When cubic cesium antimonide (+1.2% uniaxial strain along [110]) is calculated with PBE, the average electron effective mass is 0.17 m₀.
When trigonal BaSrMg4Sb4 (P-3m1) is calculated with PET-MAD-S 1.6 (machine-learned potential), the average volume per atom is 31.4 Å³/atom.
When rhombohedral HZO (HfZrO4) (R-3m) (at 4.5 GPa) is calculated with PBEsol, the directionally averaged hole effective mass (harmonic mean) is 0.701 m₀.
When monoclinic ZrTiGe2Si2 (P2) (+0.5% biaxial strain in the (001) plane) is calculated with LDA, the density of electronic states g(E) within roughly 0.4 eV on either side of the Fermi level is 0.378 states/eV per atom.
When Pb2HfTiO6 (P4mm) is calculated with r2SCAN+rVV10, the average volume per atom is 13.4 Å³/atom.
When HgTe (P3221) is calculated with rev-vdW-DF2 (remark: without LO-TO splitting), the highest-frequency Γ mode without LO–TO splitting is 159 cm-1. Measurements on HgTe (zinc blende, F-43m) find a highest zone-centre phonon of 116 cm⁻¹ (film, 1.5 K, resonant Raman scattering).
When orthorhombic Mo2PtAg (Pmm2) (-1.2% uniaxial strain along [010]) is calculated with PET-OMat-S (machine-learned potential), the elastic strain energy is 2.128 meV per atom and the tension-positive uniaxial stress is -3.625 GPa.
We ran r2SCAN+D3(BJ) on ZrSn2S5Se (P3m1) and found that its directionally averaged hole effective mass (harmonic mean) is 0.609 m₀.
When rhombohedral WSTe (R3m) is calculated with GW (G0W0@PBE), the calculated smallest direct gap is 2.086 eV.
When trigonal AlB2As3 (P-3m1) (at 0.5 GPa) is calculated with LDA, the calculated E_gap is 0.00 eV.
When orthorhombic NaH2AlCO5 (Imma) (-1% uniaxial strain along [001]) is calculated with PBEsol, the calculated E_gap is 5.14 eV.
When tetragonal Mg2SnTiO6 (P4/mmm) is calculated with PBEsol, the average volume per atom is 11.9 Å³/atom.
We ran rSCAN on tetragonal Sn2Si3Ge5 (I-4m2) and found that its average electron effective mass is 0.15 m₀.
We ran mBJ on monoclinic GaAl7N8 (Cm) and found that its average electron effective mass is 0.33 m₀.
We ran SCAN on CaCN2 (R-3m) (-1.2% uniaxial strain along [11-20]) and found that its directionally averaged hole effective mass (harmonic mean) is 0.853 m₀, its elastic strain energy is 0.425 meV per atom and its tension-positive uniaxial stress is -1.009 GPa.
We ran GLLB-SC on GeSi2O6 (C222) (remark: doubtful) and found that its directionally averaged hole effective mass (harmonic mean) is 3.574 m₀.
When cubic RuNiSi (F-43m) is calculated with PET-OMat-S (machine-learned potential) (remark: without LO-TO splitting), the highest-frequency Γ mode without LO–TO splitting is 276 cm-1.
When rhombohedral Cd5SSe4 (R3m) is calculated with rSCAN, the average electron effective mass is 0.10 m₀.
When tetragonal Ru2PtNi (P4/mmm) is calculated with RPBE, the lowest optical phonon frequency at Γ (imaginary shown as negative) is 85.40 cm-1.
We ran PET-OMAD-S (machine-learned potential) on a sheet of MoReS2Te2 (-1.2% uniaxial strain along a shortest lattice vector) and found that its elastic strain energy is 2.881 meV per atom and its uniaxial membrane stress (negative in compression) is 0.890 N/m.
When MgZrRuAl (F-43m) is calculated with LDA, the density of electronic states g(E) within roughly 0.2 eV on either side of the Fermi level is 0.737 states/eV per atom and the Fermi-surface average of vF is 3.441 10⁵ m/s.
We ran PBE+U on monoclinic TlVGe2O6 (C2/c) and found that its largest local spin magnetic moment μ_spin is 1.890 Bohr magnetons.
When tetragonal Ru2Sn3 is calculated with PET-MAD-S 1.6 (machine-learned potential), the average volume per atom is 19.1 Å³/atom. Measurements on it find a volume of 18.88 Å³/atom (diffraction).
When tetragonal Sn2TeS (P4/mmm) is calculated with PBEsol, the shear modulus (VRH average) is 30.18 GPa, the Hill-averaged Young's modulus is 76.20 GPa, the elastic constant C11 is 93.54 GPa, the elastic constant C12 is 58.63 GPa, the elastic constant C13 is 8.58 GPa and the elastic constant C33 is 141.9 GPa.
When Re2Se3Te (P3m1) is calculated with PBE+D3(BJ), the density of electronic states g(E) within roughly 0.4 eV on either side of the Fermi level is 0.780 states/eV per atom and the largest local spin magnetic moment μ_spin is 0.066 Bohr magnetons.
When orthorhombic Sc2InAlN4 (Pmmm) (-0.75% biaxial strain in the (001) plane) is calculated with PBE, the average volume per atom is 11.1 Å³/atom.
When MgNiO2 (P3m1) is calculated with PBE, the average volume per atom is 9.5 Å³/atom.
When La2FeAlO6 (Fm-3m) (at 5 GPa) is calculated with HSE06, the total magnetic moment per atom is 0.30 μB per atom.
When aluminum nitride (AlN) is calculated with PET-OMAD-S (machine-learned potential), the elastic constant C44 is 104.1 GPa, the Poisson's ratio (Hill) is 0.248, the theoretical Vickers hardness (Hv, empirical model) is 17.67 GPa, the longitudinal sound speed in the polycrystalline material is 10.36 km s⁻¹, the shear sound speed (polycrystalline) is 6.000 km s⁻¹ and the Debye characteristic temperature from elastic data is 906.3 K. In experiments on AlN (P63mc), the C44 is 118 GPa (hexagonal, single crystal, 298 K), the Poisson's ratio is 0.24 (ceramic, substrate material), the Vickers hardness is 1230 kgf/mm², or 12.06 GPa (wurtzite), the longitudinal speed of sound is 10.72 km/s (ceramic, hot pressed, 2 um grains, 1% voids), the transverse speed of sound is 6333 m/s (wurtzite) and the Debye temperature is 966 K (single crystal, from elastic constants, average of measured single-crystal elastic constants).
We ran PBE on W5Ge3Si7 (Fmm2) (+1% uniaxial strain along [100]) and found that its average volume per atom is 14.3 Å³/atom.
We ran LDA on orthorhombic SnPb3S4 (Cmmm) (at 6 GPa) and found that its average volume per atom is 23.1 Å³/atom.
We ran LDA on tetragonal Sr2HfSnO6 (I4/m) and found that its calculated smallest direct gap is 4.215 eV.